compound & space group & theory & result & experiment \\
\hline
lithium strontium phosphide LiSrP & P6_3/mmc & DFT-PBE & E_f -1.0 eV atom⁻¹ & - \\
yttrium protactinium bromide YPaBr8 & I-4 & r2SCAN+rVV10 & magnetic moment 0.0 Bohr magnetons per atom & - \\
molybdenum ruthenium arsenide MoRuAs2 & Pmn2_1 & DFT-HSE06 & theoretical Eg 0.0 eV & - \\
AsSbSrZn2 & P3m1 & DFT-r2SCAN & theoretical Eg 0.0 eV & - \\
MnPO4 & Cmcm & DFT-r2SCAN & E_f -2.3 eV atom⁻¹ & - \\
Br2CsFFe & I4/mmm & DFT-r2SCAN & maximum atomic magnetic moment μ_max 3.36 μB; saturation magnetic polarisation Js 0.00 T; energy by which FM order is favored over the best competing order -1 meV per magnetic atom & - \\
potassium palladium selenide K4PdSe5 & Pmma & r2SCAN+rVV10 & volume per atom 28 Å^3/atom & - \\
lutetium aluminum fluoride LuAlF6 & P-31c & DFT-r2SCAN & E_f -4.1 eV atom⁻¹ & - \\
chromium orthovanadate-III & - & DFT-PBE & theoretical Eg 1.2 eV & optical gap 2.62 eV (from a Tauc plot for direct transitions, at room temperature, by optical absorption, on a pressed polycrystalline pellet) \\
charge-disproportionated calcium ferrate(IV) & - & PBE0 & theoretical Eg 1.7 eV & - \\
CaMoF6 & P42/mcm & r2SCAN+U & volume per atom 13 Å^3/atom & - \\
diaspore (AlO(OH)) & Pnma & DFT-HSE06 & theoretical direct gap Eg^dir 7.74 eV & - \\
Al2PS6Tl & I4/mcm & DFT-HSE06 & theoretical direct gap Eg^dir 3.06 eV & - \\
lanthanum cobalt nitride LaCoN & Cmcm & DFT-r2SCAN & volume per atom 17 Å^3/atom & - \\
CuHgPS4 & Pc & DD-r2SCANH with spin-orbit coupling & offset of the lowest direct gap above the band gap computed with DD-r²SCANH 0.08 eV & - \\
hafnium oxysulfide & P6_3mc & r2SCAN+rVV10 & volume per atom 16 Å^3/atom & - \\